DFT results

YLuBiO2 in I4mm
functional: DFT-r2SCAN
density of states within about 0.2 eV of the Fermi energy: 0.114 states/eV per atom

sodium scandium copper chloride (NaScCu2Cl6) in R-3
functional: HSEsol+SOC
θ_D from elastic constants: 217.3 K

ordered In0.5Al0.5S in Cm
functional: DFT (LDA)
K_0: 31 GPa

tetragonal perovskite monostrontium ruthenate in I4/mcm, (110) biaxial strain, ε = -0.5%
functional: DFT-r2SCAN
lowest zone-centre optic mode frequency (negative when imaginary): -96.74 cm-1

potassium zinc phosphide (KZnP) in P-6m2
functional: DSH
calculated minimum vertical band gap: 1.769 eV

ordered BeSnP0.5As1.5 in C2
functional: DFT-r2SCAN
harmonic average of the effective mass of holes over crystal directions: 0.190 m_e

indium aluminum phosphide (In6AlP7) in R3m
functional: GW (G0W0 from r2SCAN)
calculated minimum vertical band gap: 1.577 eV

BeCd2Hg3Te6 in P3m1
functional: TASK
harmonic average of the effective mass of holes over crystal directions: 0.163 m_e

indium aluminum antimonide (InAl5Sb6) in P3m1
functional: DFT-r2SCAN
average volume per atom: 30 Å³ per atom

La-Rh-Ga compound LaRhGa3 in I4mm
functional: PET-OMAD-S (machine-learned potential)
K_0: 87 GPa

vanadium copper carbide (V2Cu2C) in R-3m
functional: DFT-HSE06
average volume per atom: 12 Å³ per atom

copper iridium germanide (Cu3Ir4Ge2) in P-3m1
functional: MACE-MPA-0 (machine-learned potential)
remark: without LO-TO splitting
highest Γ-point phonon frequency: 215 cm-1

NiAs-type titanium(II) selenide in P6_3/mmc, (11-20) biaxial strain, ε = -2%
functional: rVV10
average volume per atom: 18 Å³ per atom
experiment: unstrained TiSe (P63/mmc): volume = 17.06 Å³/atom (diffraction)

bct indium metal, uniaxially strained by +1.6% along [110], zero transverse strain
functional: DFT-PBEsol
room-temperature resistivity: 8 micro-ohm cm
experiment: unstrained In (I4/mmm): resistivity = 8.75 μΩ cm (298 K, high purity)

Li-Ru-Pd-In compound LiRuPdIn in F-43m
functional: HISS+SOC
calculated E_g: 0.0 eV

YGe3 in Cmcm, +2% uniaxial strain along [010], other dimensions held
functional: DFT-HSE06
density of states within about 0.2 eV of the Fermi energy: 0.250 states/eV per atom
energy relative to the unstrained structure: 3.580 meV per atom
uniaxial stress (+ tensile, − compressive): 2.804 GPa

TiTaCuC in R3m
functional: DFT-r2SCAN
crystallographic density D_x: 9.428 g/cc
average distance from each atom to its closest neighbor: 2.282 Å
cell parameter a: 3.061 Å
lattice parameter c: 19.81 Å
avg. NN distance at the Cu site (13 neighbors): 2.934 Å

lanthanum copper silicide (LaCuSi) in P6_3/mmc, constrained to the LaZnSi lattice
functional: DFT-r2SCAN
remark: without LO-TO splitting
highest Γ-point phonon frequency: 269 cm-1

Mg-Rh-Pd-Zn compound MgRhPdZn in F-43m
functional: rSCAN
density of states within about 0.2 eV of the Fermi energy: 0.292 states/eV per atom
average Fermi velocity: 6.946 10⁵ m/s

Mn2Ge3S2Se3 in R3m, at 0.5 GPa
functional: PET-OMat-S (machine-learned potential)
remark: without LO-TO splitting
highest Γ-point phonon frequency: 233 cm-1

Sn3PtS6Se2 in P3m1
functional: r2SCAN+rVV10
calculated E_g: 0.5 eV

lutetium bismuth oxide (Lu3BiO3) in C2/m
functional: DFT-HSE06
average volume per atom: 18 Å³ per atom

Mg2GeO4 in Fd-3m, -3% uniaxial strain along [001]
functional: HISS
calculated E_g: 6.7 eV
experiment: Mg2GeO4 (spinel, Fd-3m): optical gap = 5.1 eV (film, spectroscopic ellipsometry)

indium aluminum phosphide (InAl5P6) in R3
functional: GFN1-xTB (tight binding)
Voigt–Reuss–Hill shear modulus: 33.06 GPa
aggregate Young's modulus Y (VRH): 85.54 GPa
C11: 116.9 GPa
C12: 50.63 GPa
C13: 37.23 GPa
C33: 138.0 GPa

CaVO2H in P4/mmm
functional: SOGGA
remark: not the ground state; doubtful; without LO-TO splitting
highest Γ-point phonon frequency: 1747 cm-1

beryllium zinc sulfide (BeZn2S3) in P3m1, pressure: 1 GPa
functional: DFT-r2SCAN
calculated minimum vertical band gap: 3.440 eV

strontium indium tantalum oxide (Sr2InTaO6) in Fm-3m
functional: DFT-PBEsol
heat of formation: -2.7 eV/atom

ordered RbMgP0.5Sb0.5 in P4mm
functional: DFT-PBEsol
K_0: 24 GPa

CN in Pnnm, -0.5% uniaxial strain along [010]
functional: B3LYP
calculated E_g: 5.8 eV

copper germanium telluride (Cu2GeTe3) in Cm
functional: DFT-r2SCAN
average volume per atom: 27 Å³ per atom

Sn4SiGe3 in Cm
functional: SevenNet-0+D3(BJ) (machine-learned potential)
remark: without LO-TO splitting
highest Γ-point phonon frequency: 321 cm-1

lutetium ruthenium boride (LuRu3B) in Pm-3m
functional: DFT-HSE06
calculated E_g: 0.0 eV